1. CoCuSn$_{4}$ (P4/mmm, tetragonal): mBEEF density of states within about 0.2 eV of the Fermi level 0.389 states/eV per atom
2. Ag$_{4}$AuSn (C2, monoclinic): LDA density of states within about 0.2 eV of the Fermi level 0.250 states/eV per atom
3. Ca$_{2}$Zn$_{2}$SiGe (P-6m2, hexagonal): LDA density of states within about 0.2 eV of the Fermi level 0.227 states/eV per atom, shear modulus (Hill average) 46.78 GPa, Young's modulus (Hill average) 111.7 GPa, elastic constant C11 166.0 GPa, elastic constant C12 37.52 GPa, elastic constant C13 33.61 GPa
4. ScRh$_{2}$Ni (P4/mmm, tetragonal): r2SCAN density of states within about 0.2 eV of the Fermi level 1.001 states/eV per atom, mean Fermi velocity 3.575 10⁵ m/s, Drude plasma energy (mean over directions) 5.532 eV, Drude plasma energy (in the basal plane) 5.514 eV, Drude plasma energy (along c) 5.568 eV, resistivity times mean free path, ρλ (mean over directions) 7.036 10⁻¹⁶ Ω m²
5. MgTiAu4 (Cmmm): HSE06 density of states within about 0.2 eV of the Fermi level 0.257 states/eV per atom, shear modulus (Hill average) 51.90 GPa, Young's modulus (Hill average) 138.7 GPa, Poisson's ratio (Hill average) 0.336, longitudinal speed of sound in a polycrystal 3.872 km/s, transverse speed of sound in a polycrystal 1.923 km/s
6. Zr$_{2}$AlIn (I4/mmm, tetragonal), cell parameters taken from Zr$_{2}$ZnIn: LDA density of states within about 0.2 eV of the Fermi level 0.668 states/eV per atom, mean Fermi velocity 4.459 10⁵ m/s
7. Y$_{2}$LuAlO (P4/mmm, tetragonal), 10 GPa: optB86b-vdW density of states within about 0.2 eV of the Fermi level 0.508 states/eV per atom
8. TiCuB (Cmcm, orthorhombic), -2.25% (001) biaxial strain: HSE06 density of states within about 0.2 eV of the Fermi level 0.266 states/eV per atom, energy relative to the unstrained cell 13.60 meV/atom, mean in-plane stress, positive in tension -9.124 GPa
9. CuNiSb (P4/nmm, tetragonal), cell parameters taken from RhNiSb: r2SCAN density of states within about 0.2 eV of the Fermi level 0.639 states/eV per atom, Drude plasma energy (mean over directions) 5.356 eV, Drude plasma energy (in the basal plane) 5.360 eV, Drude plasma energy (along c) 5.350 eV, resistivity times mean free path, ρλ (mean over directions) 9.602 10⁻¹⁶ Ω m², resistivity times mean free path, ρλ (in the basal plane) 8.887 10⁻¹⁶ Ω m²
10. rhombohedral LaFeO$_{3}$, uniaxial [0001] strain of -2%: LDA density of states within about 0.2 eV of the Fermi level 0.484 states/eV per atom, spin polarisation near the Fermi level -49.62 %, largest spin moment on one atom 3.455 μB [experiment: unstrained LaFeO3 (orthorhombic perovskite, Pnma): ordered moment 4.6 μB (for Fe)]
11. La2Ru2GeSi (P4mm): r2SCAN density of states within about 0.2 eV of the Fermi level 0.738 states/eV per atom
12. Mg2Hf2Pd (I4/mmm): r2SCAN density of states within about 0.2 eV of the Fermi level 0.958 states/eV per atom
13. CoNi$_{3}$Pt$_{2}$ (P3m1, trigonal): TASK density of states within about 0.2 eV of the Fermi level 1.161 states/eV per atom, spin polarisation near the Fermi level -73.32 %, largest spin moment on one atom 2.049 μB
14. La$_{7}$Zn (Fm-3m, cubic): HSE06 (remark: doubtful) density of states within about 0.2 eV of the Fermi level 0.970 states/eV per atom
15. Ti2PtPd (P4/mmm): LDA (VWN) density of states within about 0.2 eV of the Fermi level 1.088 states/eV per atom, mean Fermi velocity 3.860 10⁵ m/s
16. TiWVC$_{3}$ (P3m1, trigonal), -0.5% (10-10) biaxial strain: PBEsol density of states within about 0.2 eV of the Fermi level 0.460 states/eV per atom, energy relative to the unstrained cell 1.016 meV/atom, mean in-plane stress, positive in tension -3.397 GPa
17. Sr$_{2}$PdCu (R3m, rhombohedral): PBEsol density of states within about 0.2 eV of the Fermi level 0.650 states/eV per atom, mean Fermi velocity 4.608 10⁵ m/s, shear modulus (Hill average) 10.84 GPa, Young's modulus (Hill average) 28.55 GPa, elastic constant C11 64.23 GPa, elastic constant C12 31.15 GPa
18. RuAl (P2/m, monoclinic): HSE06 density of states within about 0.2 eV of the Fermi level 0.317 states/eV per atom
19. Ir$_{2}$Ni (P-3m1, trigonal): rMS-RPBEl density of states within about 0.2 eV of the Fermi level 1.095 states/eV per atom, mean Fermi velocity 4.386 10⁵ m/s, spin polarisation near the Fermi level -13.43 %, largest spin moment on one atom 0.373 μB
20. Mg$_{2}$Pt$_{3}$As (R-3m, rhombohedral): MS-PBEl density of states within about 0.2 eV of the Fermi level 0.307 states/eV per atom
21. CaRhSn$_{3}$ (I4mm, tetragonal): BEEF-vdW density of states within about 0.2 eV of the Fermi level 0.414 states/eV per atom
22. Li5Se (P-62m): WC density of states within about 0.2 eV of the Fermi level 0.396 states/eV per atom
23. ZrTa$_{2}$W$_{3}$ (P4/mmm, tetragonal): optB86b-vdW density of states within about 0.2 eV of the Fermi level 0.996 states/eV per atom
24. TiVMoCo (F-43m, cubic): SCAN density of states within about 0.2 eV of the Fermi level 0.582 states/eV per atom, mean Fermi velocity 2.473 10⁵ m/s